Simulation summary

formula, space group, system, functional, remark, result, observed
L12 Fe₃Pt, -, -, LDA, -, mean density of states in a window of roughly ±0.2 eV centred on EF 1.425 states/eV per atom; average electron speed at the Fermi level 2.907 10⁵ m/s; spin polarization P close to the Fermi level -0.40 %; largest atomic spin magnetic moment 2.349 Bohr magnetons, "ordered moment 2.7 μB (ordered fcc, for Fe)"
platinum, -, -, MEAM (force field), -, cell volume per atom 15 Å3/atom, volume 15.09 Å³/atom (diffraction)
CGeSi₂, P4̄m2, -1% uniaxial strain along [110], LAK, -, calculated minimum direct band gap 0.330 eV, -
AsMnO₃, R3m, -, PBEsol, -, "ρ_calc 4.728 g/cm3; average distance from each atom to its closest neighbor 1.874 Å; lattice constant a 5.469 Å; lattice constant c 7.235 Å; ⟨dNN⟩ (Mn site, 6-fold coordination) 2.008 Å", -
sodium bismuthate, C2/m, -, LDA, -, effective mass of electrons 0.34 m_e, -
HfS₆Sn₂, C2/m, -, HSE06@PBE, -, calculated band gap Eg 1.4 eV, -
ordered Sb₂Se₁.₅Te₁.₅, Pm, -1% uniaxial strain along [100], PBE+D3(BJ), -, longest Sb bond length in the first coordination shell 3.539 Å; average Poisson strain 0.427 %, -
CoAg, P4/nmm, -, r2SCAN, -, mean density of states in a window of roughly ±0.2 eV centred on EF 0.592 states/eV per atom; average electron speed at the Fermi level 4.719 10⁵ m/s; spin polarization P close to the Fermi level -54.27 %; largest atomic spin magnetic moment 2.006 Bohr magnetons, -
molybdenum trioxide, -, "ultrathin sheet, -1.6% biaxial strain in its plane", HSE06, -, calculated band gap Eg 2.8 eV, -
C₂MoSi, P6₃mc, -, AM05+SOC, -, mean density of states in a window of roughly ±0.2 eV centred on EF 0.449 states/eV per atom, -
NiPdSi, P6̄2m, +4.5% uniaxial strain along [0001], LDA, -, mean density of states in a window of roughly ±0.2 eV centred on EF 0.271 states/eV per atom, -
BiO₃Sr, P2₁/c, +1.5% biaxial strain in the (001) plane, PBEsol, -, cell volume per atom 16 Å3/atom, unstrained BiO3Sr (P21/c): volume 15.38 Å³/atom (diffraction)
AsClCuIn, -, ultrathin sheet, LDA, doubtful, work function Φ 4.4 eV, -
O₄SiV, I4₁md, -, r²SCAN+rVV10, -, total magnetic moment per atom 0.2 μB per atom, -
fcc Fe, Fm-3m, -, r2SCAN, not the ground state, mean density of states in a window of roughly ±0.2 eV centred on EF 0.812 states/eV per atom; average electron speed at the Fermi level 4.345 10⁵ m/s; spin polarization P close to the Fermi level -68.36 %; largest atomic spin magnetic moment 2.853 Bohr magnetons, "ordered moment 0.7 μB (γ, for Fe, neutron diffraction)"
beryllium chloride, P3̄m1, -, PET-OMAD-S+D3(BJ) (machine-learned potential), -, K0 34 GPa, -
zinc silicon nitride, R3m, -, PBE, -, lattice constant a 3.089 Å; lattice constant c 15.67 Å; ρ_calc 4.673 g/cm3; average distance from each atom to its closest neighbor 1.793 Å, -
monoclinic InSe, C2/m, -, PET-OMAD-S+D3(BJ) (machine-learned potential), -, Voigt–Reuss–Hill shear modulus 19.69 GPa; Young's modulus E in the Hill approximation 52.03 GPa; Poisson's ratio (Hill) 0.321, -
CoFeMnPt, P4mm, -1.5% uniaxial strain along [001], PBEsol, -, mean density of states in a window of roughly ±0.2 eV centred on EF 0.759 states/eV per atom; largest atomic spin magnetic moment 3.408 Bohr magnetons, -
rocksalt mercury telluride, Fm3̄m, -, WC, -, mean density of states in a window of roughly ±0.4 eV centred on EF 0.498 states/eV per atom, -
gallium telluride, -, "ultrathin sheet, -0.75% biaxial strain in its plane", PBE+D3(BJ), -, electron affinity χ 3.8 eV, -
GeSe₃Sr, R32, -, r2SCAN, -, cell volume per atom 28 Å3/atom, -
PbSe₂Zn, P3m1, at 1 GPa, PBE, -, ΔV/V -2.963 %, -
rocksalt titanium carbide, Fm3̄m, -, PBE, -, formation enthalpy -0.9 eV per atom, "formation enthalpy -184.1 kJ/mol (NaCl type, 298 K)"
CNNbTa, P3m1, -, PBEsol, -, cell volume per atom 13 Å3/atom, -
AlAsO₃, R3m, at 4.5 GPa, PBE, -, effective mass of electrons 0.70 m_e, -
MoNiSi₂, P2₁, -, PBEsol, -, ρ_calc 6.828 g/cm3; average distance from each atom to its closest neighbor 2.369 Å; lattice constant a 4.707 Å; unit cell dimension b 4.615 Å; lattice constant c 4.720 Å; angle between the a and c axes of the conventional cell 90.04 deg, -
Cs₄PdPt, R3̄m, -, PBEsol, -, C33 17.18 GPa; C44 6.97 GPa; Poisson's ratio (Hill) 0.320; aggregate compressional wave velocity VP 1.909 km/s; shear sound speed (polycrystalline) 0.983 km/s; Debye temperature from elastic constants 93.18 K, -
CoIrSi₂, Pmn2₁, -, LDA, -, mean density of states in a window of roughly ±0.2 eV centred on EF 0.403 states/eV per atom, -
ordered CuTe₀.₅Se₀.₅, P6̄m2, -3% biaxial strain in the (0001) plane, PBE, -, cell volume per atom 19 Å3/atom, -
cobalt chloride, -, "ultrathin sheet, -1.5% uniaxial strain along a shortest lattice vector", HSE03, -, total magnetic moment per atom 1.0 μB per atom, -
MoReS2Se2, P3m1, -, PBE+D3(BJ), -, mean density of states in a window of roughly ±0.2 eV centred on EF 0.472 states/eV per atom, -